| Crystal | Space group | Case | Theory | Remark | Result | experiment |
|---|---|---|---|---|---|---|
| In4NAs3 | Amm2 | -1.5% biaxial strain parallel to (001) | r²SCAN | - | frequency of the lowest Γ-point optical mode (negative values denote imaginary frequencies) 37.57 cm⁻¹ | - |
| Ir5Ni | P4/mmm | -1% biaxial strain parallel to (110) | r²SCAN | - | density of states within about 0.2 eV of the Fermi energy 0.926 states/eV per atom; total energy per atom referenced to zero strain 5.082 meV/atom; mean in-plane stress (negative in compression) -6.201 GPa | - |
| lithium hexafluorotitanate | P-31m | - | LDA+U | - | calculated energy gap 5.06 eV | - |
| K2MgCdAs2 | P-4m2 | - | GGA-PBEsol | - | me* 0.09 m₀ | - |
| ScHfN2 | P63/mmc | - | GGA-PBEsol | - | electrical resistivity at 300 K 15.8 μΩ cm | - |
| NiAuIn2 | P-3m1 | - | GGA-PBEsol | - | frequency of the lowest Γ-point optical mode (negative values denote imaginary frequencies) 105.9 cm⁻¹ | - |
| CaSc2Pt3 | P4/mmm | - | GGA-PBEsol | - | average volume per atom 18.4 Å3/atom | - |
| calcium thioaluminate | I422 | - | GGA-PBEsol | - | me* 0.48 m₀ | - |
| SnSi3 | P2/m | - | r²SCAN | - | polycrystalline transverse sound velocity 3.791 km s⁻¹; Debye temperature ΘD from the average sound velocity 436.6 K | - |
| Ge3PbC4 | Pm | - | PET-OMAD-S (machine-learned potential) | doubtful: the cell is unstable against strain in DFT | bulk modulus 73 GPa | - |
| scheelite zirconium orthogermanate | - | +4.5% biaxial strain parallel to (001), zero out-of-plane strain | GGA-PBEsol | without LO-TO splitting | highest-frequency Γ mode without LO–TO splitting 671 cm⁻¹ | unstrained ZrGeO4 (I41/a): highest zone-centre phonon 802 cm⁻¹ (powder, Raman spectroscopy) |
| CaICl | C2/m | - | vdW-DF3-opt1 | - | excess enthalpy over a mechanical mixture of R-3m CaI2 and R-3m CaCl2 9.145 meV/atom | - |
| AuCu | R-3m | - | r²SCAN | - | density of states within about 0.2 eV of the Fermi energy 0.291 states/eV per atom; mean Fermi velocity ⟨vF⟩ 11.70 10⁵ m/s; Drude plasma energy ħω_p averaged over directions 8.673 eV; ωp (basal plane) 8.725 eV; Drude plasma energy ħω_p along the c axis 8.568 eV; mean ρ0 × λ over crystal directions 8.047 10⁻¹⁶ Ω m² | - |
| Au3Ag2In | P-6m2 | - | optB88-vdW | - | average volume per atom 19.0 Å3/atom | - |
| L12 TiIr3 | - | - | r2SCAN-L | - | density of states within about 0.2 eV of the Fermi energy 0.725 states/eV per atom; mean Fermi velocity ⟨vF⟩ 4.568 10⁵ m/s | - |
| Sn3SeTe2 | Immm | - | r²SCAN | - | average volume per atom 30.6 Å3/atom | - |
| ZrSSe | P21/m | +1.5% biaxial strain parallel to (100) | DD-r2SCANH | doubtful: the step to a band edge, which was taken from another method's bands, may not hold here | calculated energy gap 1.66 eV | ZrSSe (P-3m1): band gap 1.46 eV (single crystal, n-type, approximate) |
| thortveitite-type lutetium disilicate | - | -3% biaxial strain parallel to (100) | DD-RSH-CAM+SOC | - | calculated energy gap 8.47 eV | unstrained Lu2Si2O7 (C2/m): optical gap 7.15 eV (10 K, exciton peak in synchrotron VUV luminescence excitation) |
| NbRu7 | Cmm2 | - | HSE | - | average volume per atom 13.7 Å3/atom | - |
| CdHg3Te4 | R3m | under an applied pressure of 2 GPa | r²SCAN | - | volume change -4.349 % | - |
| Zr2N | I41/amd | +4.5% biaxial strain in the (001) plane, other dimensions held | HSE | - | frequency of the lowest Γ-point optical mode (negative values denote imaginary frequencies) 154.4 cm⁻¹ | - |
| Na2CaCl4 | C2/m | - | MACE-MPA-0 (machine-learned potential) | without LO-TO splitting | highest-frequency Γ mode without LO–TO splitting 243 cm⁻¹ | - |
| Au3B2 | R-3c | - | M11-L | - | density of states within about 0.2 eV of the Fermi energy 0.266 states/eV per atom | - |
| chalcopyrite ZnGeSb2 | I-42d | +1.5% biaxial strain parallel to (001) | LDA | - | frequency of the lowest Γ-point optical mode (negative values denote imaginary frequencies) 52.54 cm⁻¹ | - |